compound  space group  case  experiment  theory  remark  result
B20 NiSi  P213  neutral Si vacancy, 32-atom cell  -  WC  -  N(E) within ~0.4 eV of EF 0.337 states/eV per atom
Pb2Pt2S3Se5  -  two-dimensional (2D) nanosheet  -  PBEsol  doubtful: it includes the strain energy of another functional's geometry  E_f -0.21 eV/atom
Sb2S3  R-3m  two-dimensional (2D) nanosheet, 3-layer stack  bulk Sb2S3 (Pnma): smallest direct gap 1.72 eV (single crystal, optical absorption)  HSE06@PBE  -  calculated Eg (direct) 0.724 eV
Cd2SbPS6  Cm  two-dimensional (2D) nanosheet, 2-layer stack  -  PBE+D3  -  directional harmonic mean hole mass ⟨1/mh*⟩⁻¹ 0.615 m_e
cubic BaZrO3  Pm-3m  Nb_{Zr} center, 14.3% Nb doping  undoped BaZrO3 (perovskite, Pm-3m): band gap 5.0 eV (powder, optical spectroscopy)  PBEsol  -  calculated largest energy gap near the Fermi level 2.893 eV; calculated gap between the highest occupied and lowest unoccupied levels 0.000 eV
lautite (CuAsS)  -  (100)-oriented surface, 5.6 Å thick film  -  BLYP  -  ionization energy 4.31 eV
Mo4SSe3Te4  P3m1  Sb_{Te} center (site 4 of 4), substituted fraction x = 1/12  -  optB88-vdW  -  calculated gap between the highest occupied and lowest unoccupied levels 0.000 eV
Ge3Sn  P-3m1  In substituting for Sn, 1 in 8  -  PBE  -  calculated gap between the highest occupied and lowest unoccupied levels 0.000 eV
γ-InSe  R3m  two-dimensional (2D) nanosheet, 1L nanosheet  -  PBE+D3(BJ)  -  cleaving energy 0.30 J m-2
ordered Ga0.5Al0.5P  P3m1  (11-20)-oriented surface, 7.8 Å thick film  -  HSE06@PBE  -  ionization energy 6.15 eV
ordered In0.5Ga0.5S  R3m  two-dimensional (2D) nanosheet, 2-layer stack  -  LDA  -  cleaving energy 0.16 J m-2
Cu2SO4  Fddd  two-dimensional (2D) nanosheet, 1L nanosheet  -  r2SCAN+D3(BJ)  -  EA 3.01 eV